Simulation summary

| compound | space group | system | theory | remark | result | measured |
|---|---|---|---|---|---|---|
| Be$_7$HgSe$_6$Te$_2$ | Amm2, no. 38 | - | PET-OMAD-S (machine-learned potential) | - | heat of formation -0.59 eV atom⁻¹ | - |
| Mg$_4$VN$_4$ | P$\bar{4}$3m, no. 215 | - | DFT-LDA | - | magnetic moment 0.11 μB per atom | - |
| SbSBr | Pnma, no. 62 | - | PET-OMat-S+D3(BJ) (machine-learned potential) | - | average volume per atom 26.1 Å³ per atom | volume 26.75 Å³/atom (diffraction) |
| Nb$_5$VN$_3$ | Cm, no. 8 | +0.75% equibiaxial strain in (001) | r2SCAN+rVV10 | - | electronic density of states near the Fermi level (within about 0.2 eV) 0.429 states/eV per atom | - |
| InGaPSb | Pmm2, no. 25 | - | r2SCAN meta-GGA | - | heat of formation -0.25 eV atom⁻¹ | - |
| Mn2OTe | Pmm2 | - | PET-OMat-S (machine-learned potential) | doubtful: it relaxed to a cell whose proportions differ from the given one's by over 8%; without LO-TO splitting | top zone-centre optical mode 351 1/cm | - |
| PbSi$_5$N$_8$ | Pm, no. 6 | at the lattice parameters of GeSi$_5$N$_8$ | DFT-LDA | - | calculated band gap 1.63 eV | - |
| V$_2$MoP$_{12}$ | C2/c, no. 15 | - | GGA-PBE | - | heat of formation -0.29 eV atom⁻¹ | - |